Within DFT (PBEsol), Ag2CdS2 (P21/c) is found to have a Hill shear modulus of 8.54 GPa, a VRH Young's modulus of 24.46 GPa, a Hill-averaged Poisson ratio of 0.433, a speed of sound (longitudinal, polycrystalline) of 3.298 km/s and a transverse wave speed c_T in a polycrystalline solid of 1.137 km/s.
Within DFT (PBEsol), wurtzite AlAs (under uniaxial strain of -2% in the [0001] direction) is found to have a volume per atom of 23 Å^3/atom. As measured, unstrained AlAs (F-43m) has a volume of 22.67 Å³/atom (diffraction).
Ti6TaAl5 (P2/m) was studied in r2SCAN+rVV10 (remark: doubtful: it includes the strain energy of another functional's geometry), where its formation energy from the elements equals -0.4 eV/atom.
trigonal C2Ga2VZr3 (P-3m1) was studied in PET-OMat-S (machine-learned potential), where its formation energy from the elements equals -0.7 eV/atom.
rhombohedral B6Eu5W2 (R-3m) was studied in PBE+U, where its net magnetization equals 3.0 μB/atom.
Within DFT-LDA, C6H3Cl3 (C2/c) (at 1 GPa) is found to have a theoretical energy band gap of 3.4 eV.
tetragonal Ga3HfPt4Sr2 (P-4m2) was studied in DFT-LDA, where its formation energy from the elements equals -0.9 eV/atom.
Within DFT-LDA, tetragonal InMg2Pt2Zn (P-4m2) is found to have a volume per atom of 19 Å^3/atom.
Within evGW@r2SCAN, Cd3STe2 (Imm2) is found to have a theoretical energy band gap of 1.7 eV.
Within SCAN+rVV10, cubic Fe3Ge (Pm-3m) (under uniaxial strain of -2% in the [001] direction) is found to have a mean density of states in a window of roughly ±0.2 eV centred on E_F of 0.438 states/eV per atom, an average v_F of 4.882 10⁵ m/s, a spin polarization near E_F of 10.85 %, a largest on-site spin moment of 2.623 Bohr magnetons, an E_strained − E_unstrained of 2.173 meV atom⁻¹ and a longitudinal stress in uniaxial tension (+) or compression (−) of -2.974 GPa. In the lab, unstrained Fe3Ge (Pm-3m) shows an ordered moment of 2.2 μB (for Fe, by magnetisation measurements).
Within hybrid DFT (HSE06), orthorhombic K2S3 (Cmc2_1) (under uniaxial strain of +0.8% in the [100] direction) is found to have a theoretical min. direct gap of 2.326 eV.
rhombohedral MgNi2Sb2Zr (R3m) was studied in SevenNet-0 (machine-learned potential), where its volume per atom equals 19 Å^3/atom.